When CdSiS3 (R-3, no. 148) is calculated with HSE06+D3, the volumetric mass density is 4.221 g cm⁻³, the average nearest-neighbor distance is 2.337 angstrom, the lattice parameter a is 6.070 angstrom and the mean bond length between the Cd site and its 3 nearest neighbours is 2.520 angstrom.
We ran hybrid DFT (HSE06) on Rb2PoI6 (I4/m, no. 87) and found that its volumetric mass density is 4.453 g cm⁻³, its average nearest-neighbor distance is 3.189 angstrom, its lattice parameter a is 8.279 angstrom, its c is 12.42 angstrom and its average first-shell bond length around the I site is 2.997 angstrom.
We ran r2SCAN+rVV10 on Ta2WPtSe8 (P3m1, no. 156) and found that its volumetric mass density is 8.735 g cm⁻³, its average nearest-neighbor distance is 2.563 angstrom, its lattice parameter a is 3.426 angstrom, its c is 25.67 angstrom and its mean bond length between the Pt site and its 6 nearest neighbours is 2.530 angstrom.
We ran DFT (r2SCAN) on CsIrO2 (R-3m) and found that its volumetric mass density is 9.864 g cm⁻³, its average nearest-neighbor distance is 2.326 angstrom, its lattice parameter a is 3.371 angstrom, its c is 18.33 angstrom and its mean bond length between the O site and its 3 nearest neighbours is 2.117 angstrom.
When RbLiCdSeS (C2221, no. 20) is calculated with DFT (r2SCAN), the volumetric mass density is 4.062 g cm⁻³, the average nearest-neighbor distance is 2.774 angstrom, the lattice parameter a is 6.046 angstrom, the cell parameter along the b axis is 14.14 angstrom, the c is 6.040 angstrom and the S–neighbour distance averaged over the 4 closest atoms is 2.541 angstrom.
When CaCdAsCl (R-3m, no. 166) is calculated with r2SCAN+D3(BJ), the volumetric mass density is 4.447 g cm⁻³, the average nearest-neighbor distance is 2.732 angstrom, the lattice parameter a is 4.355 angstrom, the c is 35.85 angstrom and the mean bond length between the Cd site and its 4 nearest neighbours is 2.724 angstrom.
We ran DFT (r2SCAN) on ordered Hg0.75Zn0.25Te (Pm, no. 6) and found that its volumetric mass density is 7.258 g cm⁻³, its average nearest-neighbor distance is 2.750 angstrom, its lattice parameter a is 7.500 angstrom, its cell parameter along the b axis is 4.546 angstrom, its c is 7.902 angstrom and its lattice parameter β (conventional cell) is 90.02 deg.
When Ni3Si2 (R-3m, no. 166) is calculated with DFT (r2SCAN), the volumetric mass density is 6.439 g cm⁻³, the average nearest-neighbor distance is 2.311 angstrom, the lattice parameter a is 4.814 angstrom, the c is 17.91 angstrom and the mean bond length between the Ni site and its 11 nearest neighbours is 2.437 angstrom. Experimentally, Ni3Si2 (Cmc21) has a density of 6.72 g/cm³ (X-ray).
We ran DFT (r2SCAN) on TaIrSi2 (Pmc21, no. 26) and found that its volumetric mass density is 12.29 g cm⁻³, its average nearest-neighbor distance is 2.408 angstrom, its lattice parameter a is 3.988 angstrom, its cell parameter along the b axis is 4.636 angstrom, its c is 6.276 angstrom and its mean bond length between the Ta site and its 7 nearest neighbours is 2.608 angstrom.
We ran hybrid DFT (HSE06) on Ba2HgSOBr2 (Cm) and found that its volumetric mass density is 5.109 g cm⁻³, its average nearest-neighbor distance is 2.620 angstrom, its lattice parameter a is 14.18 angstrom, its cell parameter along the b axis is 4.410 angstrom, its c is 8.515 angstrom and its lattice parameter β (conventional cell) is 123.5 deg.
When InN (indium(III) nitride) (F-43m, no. 216) (uniaxial strain ∥ [110]: -1%) is calculated with DFT (r2SCAN), the volumetric mass density is 6.853 g cm⁻³, the average nearest-neighbor distance is 2.163 angstrom, the min. N–1NN distance is 2.163 angstrom, the maximum first-shell N–neighbour separation r_max is 2.166 angstrom and the mean ε_trans is 0.321 %. Experiment gives unstrained InN (cubic, F-43m) a density of 6.97 g/cm³ (X-ray).
We ran DFT (r2SCAN) on Y2Ag4Ga3Si (Amm2, no. 38) and found that its volumetric mass density is 7.312 g cm⁻³, its average nearest-neighbor distance is 2.615 angstrom, its lattice parameter a is 5.983 angstrom, its cell parameter along the b axis is 5.960 angstrom, its c is 10.78 angstrom and its Si–neighbour distance averaged over the 5 closest atoms is 2.528 angstrom.
When YAuSTe (R-3m, no. 166) is calculated with rVV10, the volumetric mass density is 6.723 g cm⁻³, the average nearest-neighbor distance is 2.743 angstrom, the lattice parameter a is 4.549 angstrom, the c is 36.85 angstrom and the mean bond length between the Y site and its 4 nearest neighbours is 2.800 angstrom.
We ran DFT (r2SCAN) on ZnTiTeO6 (P312, no. 149) and found that its volumetric mass density is 5.586 g cm⁻³, its average nearest-neighbor distance is 1.957 angstrom, its lattice parameter a is 5.079 angstrom, its c is 4.483 angstrom and its mean bond length between the Zn site and its 6 nearest neighbours is 2.164 angstrom.
We ran DFT (r2SCAN) on YCuSn (P63mc) and found that its volumetric mass density is 6.979 g cm⁻³, its average nearest-neighbor distance is 2.764 angstrom, its lattice parameter a is 4.512 angstrom, its c is 7.319 angstrom and its mean bond length between the Y site and its 14 nearest neighbours is 3.265 angstrom. As measured, it has a = 4.513, c = 7.274 Å (powder and single-crystal XRD).
When Ge2SnS3Se3 (P3m1, no. 156) is calculated with r2SCAN+D3(BJ), the volumetric mass density is 4.912 g cm⁻³, the average nearest-neighbor distance is 2.531 angstrom, the lattice parameter a is 3.586 angstrom, the c is 18.13 angstrom and the mean bond length between the Ge site and its 6 nearest neighbours is 2.529 angstrom.